Calculated properties

1. AlWO4 (space group C2/m), biaxial ε∥ = -1%, (001) plane: PET-OMAD-S+D3(BJ) (machine-learned potential) (remark: without LO-TO splitting) top optical phonon 885 cm⁻¹
2. NbTi2Si2 (space group P4/mbm), uniaxial strain ε = -3% along [110]: PET-OMat-S (machine-learned potential) (remark: without LO-TO splitting) top optical phonon 488 cm⁻¹
3. ZnGeP2 (space group P-4m2): DFT-PBEsol (remark: without LO-TO splitting) top optical phonon 377 cm⁻¹ [measured: ZnGeP2 (I-42d): highest zone-centre phonon = 399 cm⁻¹ (optical phonon spectroscopy)]
4. Ni5Fe (space group P4/mmm): HSEsol (remark: without LO-TO splitting) top optical phonon 298 cm⁻¹
5. Sn7C (space group Amm2): DFT-r2SCAN (remark: without LO-TO splitting) top optical phonon 456 cm⁻¹
6. FeLu3Sb (space group P4/mmm), lattice fixed to that of La3FeSb: DFT-r2SCAN (remark: without LO-TO splitting) top optical phonon 156 cm⁻¹
7. SrNiCu2 (space group R3m): DFT-r2SCAN (remark: without LO-TO splitting) top optical phonon 255 cm⁻¹
8. InAl2P3 (space group I-4m2): PET-OMAD-S (machine-learned potential) (remark: without LO-TO splitting) top optical phonon 425 cm⁻¹
9. PbCaSe2 (space group R-3m): PET-MAD-S 1.6 (machine-learned potential) (remark: without LO-TO splitting) top optical phonon 201 cm⁻¹
10. ordered Cd0.2Hg0.6Zn0.2S (space group R3m), at p = 1.5 GPa: DFT-r2SCAN (remark: without LO-TO splitting) top optical phonon 332 cm⁻¹
11. tin dioxide (space group Pbca): DFT-r2SCAN (remark: without LO-TO splitting) top optical phonon 766 cm⁻¹ [measured: SnO2 (rutile, P42/mnm): highest zone-centre phonon = 779.2 cm⁻¹ (powder, Raman)]
12. KSbF6 (space group Fm-3m): DFT-PBEsol (remark: without LO-TO splitting) top optical phonon 642 cm⁻¹
13. ordered Cd2NBr0.5I0.5 (space group R-3m): PET-MAD-S 1.6 (machine-learned potential) (remark: without LO-TO splitting) top optical phonon 373 cm⁻¹
14. Ag5ZnHf6 (space group Cmm2): DFT-PBEsol (remark: without LO-TO splitting) top optical phonon 170 cm⁻¹
15. t-zirconia: DFT-r2SCAN (remark: without LO-TO splitting) top optical phonon 647 cm⁻¹ [measured: highest zone-centre phonon = 648 cm⁻¹ (tetragonal, powder, Raman spectroscopy)]
16. W3NbPt4 (space group I4/mmm): DFT-r2SCAN (remark: without LO-TO splitting) top optical phonon 210 cm⁻¹